{"formula": "PbMn2ThO6", "sg": "Pmc21", "xc": "PBE+U", "formation energy from the elements [eV per atom]": -2.43}
{"formula": "LaPd5", "sg": "P6/mmm", "experiment": "volume 17.97 Å³/atom (diffraction)", "xc": "DFT (r2SCAN)", "average volume per atom [Å³/atom]": 18.4}
{"formula": "CsCl-type CsF", "experiment": "CsF (Fm-3m): volume 27.11 Å³/atom (diffraction)", "xc": "r²SCAN+rVV10", "average volume per atom [Å³/atom]": 23.3}
{"formula": "spinel MgAl2S4", "experiment": "MgAl2S4 (Pnma): optical gap 4.33 eV (at 13 K, by optical absorption, on a single crystal)", "xc": "hybrid DFT (HSE06)", "calculated smallest direct gap [eV]": 3.55, "calculated density [g/cc]": 2.61, "energy relative to competing phases [meV atom⁻¹]": 13}
{"formula": "ZnNiCo3O8", "sg": "R3m", "xc": "r²SCAN+U", "calculated density [g/cc]": 5.56, "energy relative to competing phases [meV atom⁻¹]": 96}
{"formula": "AgRuF7", "sg": "C2", "xc": "DFT (r2SCAN)", "formation energy from the elements [eV per atom]": -1.72}
{"formula": "KVO2", "sg": "Pna21", "case": "element: V", "xc": "r²SCAN+U+V", "mean U_LR (r2SCAN) [eV]": 5.74, "mean linear-response V (metal–ligand, r2SCAN) [eV]": 1.69}
{"formula": "Zr2Ni3Si", "sg": "P63/mmc", "case": "compare: mixture", "xc": "PBEsol against the same mixture", "E(compound) − E(competing-phase mixture) in PBEsol [meV atom⁻¹]": 41}
{"formula": "Hg2GeTe4", "sg": "I-42m", "experiment": "Hg2GeTe4 (I-4): band gap 0.4 eV (polycrystal, Goldsmid-Sharp estimate from the measured Seebeck maximum)", "xc": "hybrid DFT (HSE06)", "calculated smallest direct gap [eV]": 0.36}
{"formula": "NiRh3Be3", "sg": "R-3", "xc": "DFT (r2SCAN)", "net magnetic moment μ [μ_B/atom]": 0.12}
{"formula": "Cs3FeS3", "sg": "P63/m", "xc": "DFT (r2SCAN)", "average volume per atom [Å³/atom]": 42.0}
{"formula": "Ta3Nb4B2C6", "sg": "P-6m2", "xc": "DFT (r2SCAN)", "average volume per atom [Å³/atom]": 10.8}
{"formula": "half-Heusler LiMgAs", "xc": "hybrid DFT (HSE06)", "calculated smallest direct gap [eV]": 2.26}
{"formula": "Ti5CuP2", "sg": "C2", "xc": "DFT (r2SCAN)", "calculated density [g/cc]": 5.16, "crystal binding energy relative to isolated atoms [eV per atom]": 5.00, "density of states at the Fermi level [per eV per atom]": 0.652}
{"formula": "KV3Te3", "sg": "P-1", "xc": "DFT (r2SCAN)", "calculated density [g/cc]": 5.06, "energy relative to competing phases [meV atom⁻¹]": 7, "crystal binding energy relative to isolated atoms [eV per atom]": 3.81}
{"formula": "Mn3O5", "sg": "P2/m", "case": "double counting: following, kelvin: 600", "xc": "PBEsol+DMFT at 600 K, paramagnetic", "paramagnetic bandgap E_g calculated with DMFT [eV]": 1.3, "largest dynamically screened local magnetic moment along a single axis in the paramagnetic phase (DMFT) [Bohr magnetons]": 3.9, "largest instantaneous local magnetic moment along one axis from DMFT [Bohr magnetons]": 3.94}